Task: estimate the r2SCAN+rVV10 result for cubic Zn$_3$CoS$_4$ [P$\bar{4}$3m].
Answer: ΔE$_f$ -0.84 eV per atom

Q: What does r²SCAN give for rhombohedral Li$_{19}$Cu$_2$Zn$_3$Si$_8$ [R3m]?
A: The imaginary part of the interband dielectric function averaged over 800–2500 nm is 17.9, the average 700–1350 nm optical absorption per particle volume for a small spherical nanoparticle in water is 9.5 μm² per μm³ and the average 400–700 nm optical absorption per particle volume for a small spherical nanoparticle in water is 11.7 μm² per μm³.

Task: estimate the r2SCAN+rVV10 result for the monoclinic LiAlSiTe$_4$ (10$\bar{1}$) surface [Pm] (remark: may be polar).
Answer: γ$_{surf}$ 0.41 J/m^2

Q: What does r²SCAN give for orthorhombic AgCdAlTe$_3$ [C222$_1$]?
A: The bulk elastic modulus is 44 GPa.

Q: What does r2SCAN+U give for the hexagonal MgMnGe$_3$O$_8$ (0001) surface [P6$_3$mc] (remark: may be polar)?
A: The γ$_{surf}$ is 0.90 J/m^2.

Experimentally, ScAlO3 (perovskite, Pnma) has a density of 4.28 g/cm³.
Task: estimate the r²SCAN result for monoclinic scandium orthoaluminate [P2$_1$/c].
Answer: mass density 3.43 g/cm3, energy relative to competing phases 36 meV/atom and cohesive energy of the solid 6.78 eV per atom

Task: estimate the r²SCAN result for monoclinic Be$_3$Si$_2$O$_7$ [P2$_1$].
Answer: bulk elastic modulus 120 GPa

Task: estimate the a photodiode's simulation (drift-diffusion, with HSE06's gap and carriers and r2SCAN's spectrum) result for rhombohedral In$_2$Al$_3$BiSb$_4$ [R3m] (wavelength: 980, thickness: 1000, diameter: 20, bias: 1, gap: HSE06, bands: hse06).
Answer: photodiode cut-off frequency 44.01 GHz, quantum efficiency at a wavelength of 980 nm 85 %, product of 3 dB bandwidth and QE 37.23 GHz and saturation current density J$_{sat}$ 3795.0 A/cm²

Q: What does r²SCAN give for orthorhombic Ac$_2$InN$_3$ [Pnma]?
A: The V/N is 18.0 A^3/atom.

Task: estimate the r2SCAN+rVV10 result for PbCd(BO3)2 [R-3].
Answer: mass density 6.50 g/cm3, energy relative to competing phases -15 meV/atom and cohesive energy of the solid 5.35 eV per atom

Experiment gives Mg3Bi2 (P-3m1) a shear modulus of 13.4 GPa (resonant ultrasound spectroscopy) and a Young's modulus of 36 GPa (by resonant ultrasound spectroscopy).
Q: What does r²SCAN give for tetragonal trimagnesium dibismuthide [P4$_2$/nmc]?
A: The G-modulus is 15 GPa and the Young's modulus E is 40 GPa.

Task: estimate the r2SCAN+rVV10 result for cubic lead polonide [Fm$\bar{3}$m].
Answer: ΔE$_f$ -0.33 eV per atom

Q: What does r2SCAN+U+rVV10 give for monoclinic RbKFe$_2$Si$_2$O$_8$ [P2$_1$]?
A: The mass density is 3.36 g/cm3 and the energy relative to competing phases is -1 meV/atom.

Q: What does r²SCAN give for cubic Ba$_2$InAsO$_6$ [Fm$\bar{3}$m]?
A: The bulk elastic modulus is 154 GPa.

Task: estimate the r²SCAN result for hexagonal Zr$_2$Nb$_3$MoB$_{12}$ [P6/mmm].
Answer: ΔE$_f$ -0.78 eV per atom

Measurements on GdCo2 (Fd-3m) find a density of 9.6 g/cm³.
Q: What does r²SCAN give for cubic GdCo$_2$ [Fd$\bar{3}$m]?
A: The mass density is 9.74 g/cm3, the energy relative to competing phases is 8 meV/atom, the cohesive energy of the solid is 4.57 eV per atom and the density of states at the Fermi level is 1.01 per eV per atom.